Calculated properties

PET-OMAD-S+D3(BJ) (machine-learned potential) gives Ga2AlAs3 (space group P3m1, trigonal) an average volume per atom of 22.1 Å^3/atom.
When Zr2Ni (I4/mcm) is measured, the volume is 18.32 Å³/atom (diffraction). GGA-PBEsol predicts that Zr2Ni (space group I4/mcm, tetragonal) has an average volume per atom of 17.7 Å^3/atom.
r²SCAN gives ordered Mg0.25Zn0.75S0.5Te0.5 (space group P3m1, trigonal) an average volume per atom of 24.7 Å^3/atom.
PET-OMat-S (machine-learned potential) gives potassium aluminum molybdate (space group P-3m1, trigonal) (P = 6 GPa) an average volume per atom of 14.5 Å^3/atom.
PBE+D3(BJ) predicts that ordered MoS0.5Se1.5 (space group P3m1, trigonal) has an average volume per atom of 19.1 Å^3/atom.
LDA gives In2GaP3 (space group Imm2, orthorhombic) (+0.75% uniaxial deformation along [100]) an average volume per atom of 23.0 Å^3/atom.
Measurements on unstrained NiTa2O6 (P42/mnm) find a volume of 11.33 Å³/atom (diffraction). GGA-PBEsol predicts that NiTa2O6 (space group P-1) (-1% biaxial strain in the (001) plane) has an average volume per atom of 12.0 Å^3/atom.
GGA-PBEsol predicts that Ir3Pb (space group Pm-3m, cubic) has an average volume per atom of 15.9 Å^3/atom.
PBE+U gives cesium europium chloride (space group Pnma, orthorhombic) an average volume per atom of 36.4 Å^3/atom.
r²SCAN predicts that Bi2RuVO6 (space group P4/mmm, tetragonal) (P = 12 GPa) (remark: doubtful) has an average volume per atom of 11.4 Å^3/atom.
GGA-PBE gives aluminium sulphide (space group R-3c, rhombohedral) an average volume per atom of 17.5 Å^3/atom.
GGA-PBE gives TaWN2 (space group P-6m2) an average volume per atom of 10.7 Å^3/atom.
GGA-PBE gives CdZn2O3 (space group P3m1, trigonal) an average volume per atom of 13.6 Å^3/atom.
GGA-PBEsol predicts that La5Sn3 (space group P6_3/mcm, hexagonal) (+3% biaxial strain parallel to (10-10)) has an average volume per atom of 34.1 Å^3/atom.
r2SCAN+rVV10 gives ScB2N3 (space group Fmm2, orthorhombic) an average volume per atom of 9.9 Å^3/atom.
r²SCAN predicts that ZrOSe (space group P4/nmm, tetragonal) has an average volume per atom of 15.0 Å^3/atom.